Computed values

Calculations on a two-dimensional structure of BiSbTe$_{3}$ (space group P2$_{1}$/m) (2L) with RPBE+D3(BJ) yield a calculated electronic band gap of 0.5 eV.

With DFT-PBE, we obtain for a (11$\bar{2}$0) slab of lithium tantalum niobium oxide (Li$_{2}$TaNbO$_{6}$) (space group R$\bar{3}$) (slab thickness = 5.2 Å) (remark: doubtful: it includes the strain energy of another functional's geometry) a surface formation energy of 0.8 J m⁻².

Calculations on lithium hexafluorohafnate (space group P$\bar{3}$1m) with DFT-PBEsol yield a mean atomic volume of 11 A^3/atom. Experimentally, it has a volume of 11.06 Å³/atom (293 K, diffraction).

With PET-OMat-S (machine-learned potential), we obtain for ScNbSi4 (space group F222) a shear modulus (VRH average) of 90.09 GPa and an E$_{VRH}$ of 219.2 GPa.

Calculations on V$_{Ti}^{0}$ in titanium iridium silicide (TiIrSi$_{2}$) (space group P2$_{1}$/m) (supercell of 32 atoms) with DFT-PBEsol yield a N(E) within ~0.4 eV of E$_{F}$ of 0.521 states/eV per atom.

Calculations on a sheet of FePS3 (space group C2/m) (2 layers) with rev-vdW-DF2 yield an average nearest-neighbor distance ⟨d$_{NN}$⟩ of 2.130 Å, a thickness between the outermost atoms of 9.434 Å and a mean interlayer distance of 6.302 Å.

Calculations on Sc2In2AlN5 (space group Imm2) with AM05 yield a hole eff. mass (directional harmonic avg.) of 0.407 m0.

Calculations on a (1 0 1) slab of C16 Zr$_{2}$Ni (slab thickness = 10.2 Å) with PW91 yield an E$_{vac}$ − E$_{F}$ of 2.9 eV.

With WC, we obtain for Si$_{P}$ in a sheet of Fe$_{2}$PCl (x_Si = 25%) a N(E) within ~0.4 eV of E$_{F}$ of 0.737 states/eV per atom and a spin polarization near the Fermi level of -16.32 %.

With SCAN, we obtain for a (1 0 0) slab of lithium silver antimonide (Li$_{2}$AgSb) (space group Cmcm) (slab thickness = 8.1 Å) (remark: doubtful: it includes the strain energy of another functional's geometry) a surface formation energy of 0.4 J m⁻².

Calculations on an I-on-Te substitution (I_Te) (next to 3 V) in WVS2Te2 (space group P3m1) (on 1 of 8 sublattice sites) with WC (remark: doubtful: it includes the strain energy of another functional's geometry) yield an energy of substitution of -0.2 eV.

With DFT (r2SCAN), we obtain for a (11$\bar{2}$0) slab of Pb$_{3}$SSe$_{2}$ (space group P$\bar{3}$m1) (slab thickness = 4.3 Å) an IP of 5.0 eV.

With DFT-PBEsol, we obtain for SnGeF$_{4}$ (space group C222$_{1}$) a mass density of 4.449 g/cm³, an average nearest-neighbor distance ⟨d$_{NN}$⟩ of 2.015 Å, a length of lattice vector a of 6.916 Å, a cell length b of 7.170 Å, a length of lattice vector c of 8.051 Å and an average distance between Sn and its 4 nearest neighbours of 2.246 Å.

With DFT-PBEsol, we obtain for a neutral Ag interstitial in AuAg5 (space group P-3m1) (24-atom cell, Au-rich) (remark: doubtful) an E$_{f}$ of 4.5 eV.

With DFT-PBE, we obtain for a (0 1 0) slab of ScMnAu$_{4}$ intermetallic (space group C2/m) (slab thickness = 3.6 Å) a N(E) within ~0.2 eV of E$_{F}$ of 0.539 states/eV per atom, a spin polarization near the Fermi level of -30.68 % and a largest on-site spin moment of 4.151 μB.

With DFT-PBE, we obtain for a (1 0 0) slab of NbGeSb (space group P4/nmm) (slab thickness = 3.7 Å) an E$_{vac}$ − E$_{F}$ of 4.2 eV.

With DFT-PBEsol, we obtain for a neutral Ga vacancy (site 2 of 2) in InGa2AlSb4 (space group R3m) (32-atom cell, from the pure elements) (remark: doubtful) an E$_{f}$ of 2.0 eV.

With DFT-PBEsol, we obtain for a (0 1 0) slab of orthorhombic indium monosulfide (slab thickness = 21.4 Å) an E$_{vac}$ − E$_{F}$ of 4.4 eV.

Calculations on a sheet of HfTiSe2Te2 (space group P2/m) (1 layer) with PBE+D3(BJ) yield a formation energy from the elements of -0.9 eV per atom.

Calculations on NiPd$_{3}$AgCuIn$_{2}$ (space group Pm) with DFT (r2SCAN) yield a mean atomic volume of 15 A^3/atom.

With DFT-PBE, we obtain for Ti substituting for Hf in HfVO4 (space group Cmmm) (1 in 4) a N(E) within ~0.4 eV of E$_{F}$ of 0.411 states/eV per atom, a spin polarization near the Fermi level of 98.76 %, a total spin magnetic moment of the cell of 4 μB and a largest on-site spin moment of 1.018 μB.

Calculations on Nb2Cd3SbP3 (space group R3m) with DFT (r2SCAN) yield a mass density of 5.785 g/cm³, an average nearest-neighbor distance ⟨d$_{NN}$⟩ of 2.514 Å, a length of lattice vector a of 8.254 Å, a length of lattice vector c of 10.77 Å, an average distance between P and its 5 nearest neighbours of 2.533 Å and an average distance between Sb and its 5 nearest neighbours of 2.819 Å.

With HSE06@PBE, we obtain for a two-dimensional structure of lead tin oxide (PbSnO$_{2}$) (space group P4mm) (2L) (remark: doubtful) an electron affinity χ of 4.0 eV.

With DFT-PBEsol, we obtain for V$_{Hf}^{0}$ (next to 6 N) in Hf$_{2}$Ti$_{2}$CN$_{3}$ (space group R3m) (supercell of 32 atoms) a N(E) within ~0.4 eV of E$_{F}$ of 0.296 states/eV per atom.

With rev-vdW-DF2, we obtain for a two-dimensional structure of cobalt nickel bromide (CoNiBr$_{4}$) (space group P2/m) (2L) a largest on-site spin moment of 2.373 μB.

With DFT-PBE, we obtain for a (1 1 0) slab of scandium tantalum germanide (ScTaGe$_{4}$) (space group F222) (slab thickness = 8.9 Å) a N(E) within ~0.2 eV of E$_{F}$ of 0.547 states/eV per atom.

Calculations on bismuth iron ruthenium oxide (Bi$_{2}$FeRuO$_{6}$) (space group R3) with DFT-PBE (remark: doubtful: the cell and its end members may not have kept one structure) yield a mixing energy relative to BiRuO$_{3}$ and BiFeO$_{3}$ in the R3c structure of -15.96 meV atom⁻¹.

With DFT (r2SCAN), we obtain for Li$_{3}$PSe$_{2}$S$_{2}$ (space group Fmm2) a highest Γ-point phonon frequency of the simulation cell of 522.6 1/cm and a mixing energy relative to Li$_{3}$PS$_{4}$ and Li$_{3}$PSe$_{4}$ in the I$\bar{4}$2m structure of 5.052 meV atom⁻¹.

With HSE06@PBE, we obtain for a two-dimensional structure of W$_{2}$Mo$_{2}$S$_{5}$Se$_{3}$ (space group Cm) (number of layers: 1) a calculated electronic band gap of 2.2 eV.

Calculations on a (1 0 0) slab of Sr$_{2}$FeO$_{3}$Cl (space group P4/nmm) (slab thickness = 9.7 Å) with DFT (r2SCAN) (remark: not the ground state; doubtful: it includes the strain energy of another functional's geometry) yield a surface formation energy of 0.9 J m⁻².

Calculations on Al$_{Cd}$ in wurtzite cadmium telluride (x_Al = 12.5%) with DFT-PBEsol yield a length of lattice vector a of 4.620 Å, a length of lattice vector c of 7.412 Å, a ⟨d$_{NN}$⟩ (dopant site, 4-fold coordination) of 2.713 Å and a ΔV/V (per-atom volumes) of -0.086 %.

With DFT (LDA), we obtain for a two-dimensional structure of MoOS (space group P4/nmm) (2L) a N(E) within ~0.2 eV of E$_{F}$ of 0.541 states/eV per atom.